Computed values

HSE06 gives Cu2Pb2PBi3 [C2] a calculated electronic band gap of 0.00 eV.
BEEF-vdW predicts that C12H12Br2Cl2AuN2 [P-1, No. 2] (+2.4% uniaxial strain along [100]) has a calculated electronic band gap of 0.00 eV.
HSE06 predicts that Sr3Ta2TiO9 [P-3m1, No. 164] (-1.6% uniaxial strain along [11-20]) has a calculated electronic band gap of 0.00 eV.
HSE06 predicts that MnCoZn2 [I4/mmm] (at 9 GPa) has a calculated electronic band gap of 0.00 eV.
optB88-vdW predicts that cubic perovskite BaNbO3 [Pm-3m] has a calculated electronic band gap of 0.00 eV.
LDA predicts that Ta2MnNi [P4/mmm, No. 123] (on the lattice of Ta2MnRu) has a calculated electronic band gap of 0.00 eV.
GW (G0W0@r2SCAN) predicts that Y2CoAgO6 [R-3, No. 148] (remark: doubtful) has a calculated electronic band gap of 0.20 eV.
As measured, unstrained CuInTe2 (I-42d) has a band gap of 1.06 eV. HSE06 gives CuInTe2 [Pmn21, No. 31] (-1.5% biaxial strain in the (001) plane) a calculated electronic band gap of 0.37 eV.
HSE06 predicts that NiPdPb2O8 [Imm2] (remark: doubtful) has a calculated electronic band gap of 1.01 eV.
Experiment gives unstrained Cu3N (anti-ReO3, Pm-3m) an optical gap of 1.92 eV (UV-vis absorption). WC gives anti-ReO3 Cu3N (-0.8% biaxial strain in the (110) plane) (remark: doubtful: the gap is so narrow that the bands may be crossed or inverted) a calculated electronic band gap of 0.04 eV.
MS0 predicts that CdCu2O3 [Pmmn, No. 59] (on the lattice of SrCu2O3) has a calculated electronic band gap of 0.00 eV.
r2SCAN+D3(BJ) predicts that Ag2Zn2AlGaSe6 [P1, No. 1] has a calculated electronic band gap of 0.84 eV.
HSE06 gives Nb6AlSb [Pm-3, No. 200] (on the lattice of Nb6AlGa) a calculated electronic band gap of 0.00 eV.
GW (G0W0@HSE06) predicts that LiZn2ScO4 [Aem2, No. 39] has a calculated electronic band gap of 5.12 eV.
HSE06 gives Li3SbO4 [I4/mmm, No. 139] a calculated electronic band gap of 3.71 eV.
HSE06@PBE gives Pb2ZrSnO6 [Pm, No. 6] (+1.5% biaxial strain in the (001) plane, other dimensions held) a calculated electronic band gap of 3.52 eV.
r2SCAN gives CSe2 [P42/mnm, No. 136] (started as P41212) a calculated electronic band gap of 2.08 eV.
OFR2 gives HgPd2Ag [Fm-3m] a calculated electronic band gap of 0.00 eV.
LDA gives Ni2In-type SrF2 [P63/mmc, No. 194] (at 12 GPa) a calculated electronic band gap of 6.41 eV.
PBEsol predicts that Sr3Ag2Zn2P4 [P-3m1, No. 164] (-1.2% biaxial strain in the (10-10) plane) has a calculated electronic band gap of 0.00 eV.
HSE06 gives NbMoAgAl5 [Pmm2] a calculated electronic band gap of 0.00 eV.
PBEsol predicts that MgYPd [Pnma, No. 62] has a calculated electronic band gap of 0.00 eV.
HSE06+D3 gives RuO4 [C2/c, No. 15] a calculated electronic band gap of 3.88 eV.
r2SCAN+rVV10 gives phenanthrene (C14H10) a calculated electronic band gap of 3.07 eV.